First-principles data

| Crystal | Space group | Case | Theory | Remark | Result | measured |
|---|---|---|---|---|---|---|
| CrI3 | R-3 | - | rVV10 | without LO-TO splitting | highest-frequency Γ mode without LO–TO splitting 236 cm^-1 | - |
| rhombohedral MoV$_4$N$_5$ | #166 | at 8 GPa | DFT (PBE) | - | average DOS within approximately ±0.2 eV of the Fermi level 0.787 states/eV per atom | - |
| K4ZnBiAs | R3m | -1% biaxial strain in the (10-10) plane | DFT (PBE) | - | energy relative to the unstrained structure 0.784 meV/atom; average in-plane stress (tensile positive) -0.305 GPa | - |
| trigonal WSiC$_2$ | #156 | under uniaxial strain of +0.5% in the [11$\bar{2}$0] direction | PET-OMat-S (machine-learned potential) | - | volume 11.7 Å³ per atom | - |
| LaPd2Ga3 | P6/mmm | +2.4% biaxial strain in the (10-10) plane, other dimensions held | DFT (PBEsol) | - | average DOS within approximately ±0.2 eV of the Fermi level 0.413 states/eV per atom; energy relative to the unstrained structure 16.96 meV/atom; average in-plane stress (tensile positive) 5.883 GPa | - |
| monoclinic MnFe$_7$ | #10 | (001)-plane biaxial strain: +2% | DFT (PBE) | - | average DOS within approximately ±0.2 eV of the Fermi level 0.918 states/eV per atom; spin polarisation of the electronic states near the Fermi level 42.23 %; maximum local spin moment 2.383 μB; average in-plane stress (tensile positive) 6.350 GPa | - |
| tetragonal NaCuSe | #129 | under uniaxial strain of -2.4% in the [110] direction | DFT (PBEsol) | - | volume 18.2 Å³ per atom | unstrained NaCuSe (P4/nmm): volume 19.11 Å³/atom (diffraction) |
| monoclinic SnPtS$_4$ | #10 | - | PBE+D3(BJ) | - | mass density 6.123 g/cc; average nearest-neighbor distance 2.430 Å; lattice constant a 5.283 Å; b 3.630 Å; cell length c 6.252 Å; angle between the a and c axes of the conventional cell 90.75 degrees | - |
| hexagonal W$_5$Mo$_2$N$_7$ | #187 | sheared by +1.5% between the [0001] and [11$\bar{2}$0] axes | DFT (PBEsol) | - | average DOS within approximately ±0.4 eV of the Fermi level 0.521 states/eV per atom; energy relative to the unstrained structure 0.864 meV/atom; tangential stress 1.728 GPa | - |
| NiAs-type PtSn | P63/mmc | - | DFT (r2SCAN) | - | DOS(E$_F$) 0.360 states/eV per atom; ⟨v$_F$⟩ 10.14 10⁵ m/s | - |
| tetragonal ScSi$_2$TaO$_8$ | #119 | - | rSCAN | - | directionally averaged hole effective mass (harmonic mean) 2.514 mₑ | - |
| trigonal TaSnS$_3$Se | #156 | - | r2SCAN+rVV10 | - | average DOS within approximately ±0.2 eV of the Fermi level 0.322 states/eV per atom | - |
| trigonal ordered MoS$_{1.5}$Se$_{0.5}$ | #156 | under uniaxial strain of +1% in the [11$\bar{2}$0] direction | PBE+D3(BJ) | - | volume 18.0 Å³ per atom | - |
| fluorite-type NiSi$_2$ | - | under uniaxial strain of -1% in the [001] direction | DFT (PBEsol) | without LO-TO splitting | highest-frequency Γ mode without LO–TO splitting 342 cm^-1 | - |
| rhombohedral ordered AlP$_{0.25}$As$_{0.75}$ | #160 | (0001)-plane biaxial strain: +1.5% | DFT (LDA) | - | computed band gap 1.37 eV | - |
| tetragonal NbCo$_2$Al | #123 | - | MACE-MPA-0 (machine-learned potential) | - | elastic constant C$_{44}$ 87.46 GPa; Poisson's ratio from the Hill-averaged bulk and shear moduli 0.311; polycrystalline longitudinal sound velocity 6.484 km s⁻¹; transverse acoustic velocity v$_T$ in polycrystalline form 3.394 km s⁻¹; Debye temperature derived from elastic moduli 480.3 K | - |
| trigonal ordered Ge$_{0.5}$Sn$_{0.5}$VC | #156 | - | MACE-MPA-0 (machine-learned potential) | - | volume 15.2 Å³ per atom | - |
| orthorhombic Li$_6$CoMnN$_4$ | #23 | (001)-plane biaxial strain: +1.5% | DFT (PBEsol) | doubtful | lattice constant a 4.700 Å; b 4.823 Å; cell length c 9.366 Å; mass density 3.309 g/cc; average nearest-neighbor distance 1.970 Å; shortest center-to-vertex distance in the Li coordination polyhedron 2.033 Å | - |
| cubic HgSb$_3$ | #221 | keeping the HgBi$_3$ lattice | DFT (PBE) | - | average DOS within approximately ±0.2 eV of the Fermi level 0.764 states/eV per atom | - |
| trigonal Hg$_6$SSe$_3$Te$_2$ | #156 | - | Stillinger-Weber (force field) | without LO-TO splitting | highest-frequency Γ mode without LO–TO splitting 326 cm^-1 | - |
| Sc2YAlO6 | R3 | - | DFT (LDA) | - | computed band gap 4.50 eV | - |
| 9R-BaGeO$_3$ | #166 | - | DFT (PBE) | - | directionally averaged hole effective mass (harmonic mean) 1.685 mₑ; ΔE relative to P63/mmc -3.55 meV/atom | - |
| Ba2Sb2O5 | P21/c | -1% biaxial strain in the (001) plane | DFT (PBE) | - | effective mass of electrons 0.58 mₑ | - |
| rhombohedral ordered PbZr$_{0.5}$Ti$_{0.5}$O$_3$ | #160 | - | DFT (r2SCAN) | doubtful: it includes the strain energy of another functional's geometry | ΔE relative to I4mm -0.68 meV/atom | - |
| orthorhombic TaW$_2$ | #69 | (001)-plane biaxial strain: +2.4% | PW91 | - | average DOS within approximately ±0.2 eV of the Fermi level 0.482 states/eV per atom; ⟨v$_F$⟩ 7.178 10⁵ m/s | - |
| tetragonal BaNi$_2$AsP | #107 | - | DFT (PBEsol) | - | formation energy from the elements -0.76 eV per atom | - |
| trigonal ordered In$_{0.125}$Ga$_{0.875}$Se$_{0.875}$S$_{0.125}$ | #156 | under uniaxial strain of +1% in the [11$\bar{2}$0] direction | PBE0@PBE | - | computed band gap 2.02 eV | - |
| rhombohedral CaB$_2$SnO$_6$ | #148 | - | DFT (PBEsol) | - | effective mass of electrons 0.69 mₑ | - |
| Ag3NbS2Te2 | Cmm2 | - | DFT (PBEsol) | - | mass density 5.836 g/cc; average nearest-neighbor distance 2.452 Å; lattice constant a 8.286 Å; b 8.526 Å; cell length c 5.927 Å; average nearest-neighbor distance at the 2-coordinate Ag site 2.489 Å | - |
| monoclinic CoNi$_7$Si$_3$Ge | #6 | - | PET-OMat-S (machine-learned potential) | - | bulk modulus K 190 GPa | - |
| trigonal Cd$_2$HgTe$_3$ | #156 | - | PBEsol0 | - | computed minimum vertical band gap 1.244 eV | - |
| cubic CoGa | #221 | keeping the RuGa lattice | DFT (PBE) | - | net magnetic moment μ 0.16 μB/atom | - |